DFT results

compound  space group  case  functional  remark  result  experiment
SrGeCl6  Fm-3m  -  SCAN  doubtful  directionally averaged hole effective mass (harmonic mean) 2.207 m₀  -
HoCo3B2  P6/mmm  -  HISS  doubtful  DOS within ~0.2 eV of E_F 0.699 states/eV per atom; near-E_F spin polarization -69.54 %  -
C5H4F2OS2  C2/c  -  HSE06+D3  -  shortest H–neighbor distance in the first coordination shell 1.086 Å; distance from hydrogen to the furthest atom in its first coordination sphere 1.090 Å  -
Hf4SnS9Se  P3m1  -  SevenNet-l3i5+D3(BJ) (machine-learned potential)  -  bulk modulus 44 GPa  -
ordered Cd2PdGa0.5Al0.5  P-6m2  -  PET-OMat-S (machine-learned potential)  -  minimum optical phonon frequency ω_min at the Γ point (imaginary modes negative) 61.90 1/cm  -
MgPtNiIn  F-43m  -  DFT-PBEsol  -  V/N 15.4 Å³/atom  -
Mn3Ga  P63/mmc  -  DFT (LDA)  -  DOS within ~0.2 eV of E_F 1.473 states/eV per atom; near-E_F spin polarization 44.55 %; maximum local spin moment 0.758 μB; magneto-crystalline anisotropy energy per atom (positive values indicate an easy axis) -0.148 meV atom⁻¹; MAE density (easy axis if positive) -2.169 MJ/m³; atomic orbital magnetic moment (most magnetic element) 0.002 μB  Mn3Ga (D0_22, I4/mmm): magnetic anisotropy constant = 1 MJ/m³ (298 K); Mn3Ga (I4/mmm): ordered moment = 3 μB (powder, for Mn, neutron diffraction)
Sc6AlGaO  P42/mmc  -  DFT-r2SCAN  -  V/N 18.8 Å³/atom  -
Au6Cu2Zn  Fmmm  -  DFT-r2SCAN  -  V/N 15.8 Å³/atom  -
CaO6I2  C2/c  -  TM  -  V/N 15.0 Å³/atom  CaO6I2 (P21/c): volume = 15.66 Å³/atom (diffraction)
NaLi2YP2  P-3m1  -  DFT-PBEsol  -  m_e* 0.41 m₀  -
C5H3I2N  Fmm2  at 1 GPa  HSE06+BSE  -  E_B of the lowest-lying direct exciton 1.129 eV; lowest dipole-allowed exciton energy 3.279 eV; n(589 nm) with excitonic effects 2.198  -
Sc3RhIr2Ge3  Amm2  -  SevenNet-l3i5 (machine-learned potential)  -  bulk modulus 144 GPa  -
GdTlSe2  R-3m  -  DFT-HSE06  -  total magnetic moment per atom 1.75 Bohr magnetons per atom  -
Mn3Ir  Pm-3n  -  MACE-MPA-0 (machine-learned potential)  not the ground state  VRH shear modulus G 90.27 GPa; polycrystalline Young's modulus (Hill) 232.8 GPa; c11 389.7 GPa; c12 81.70 GPa; c44 62.16 GPa; Poisson's ratio from the Hill-averaged bulk and shear moduli 0.289  -
Cs6OSe2  P-3m1  -  MACE-MPA-0 (machine-learned potential)  -  V/N 39.5 Å³/atom  -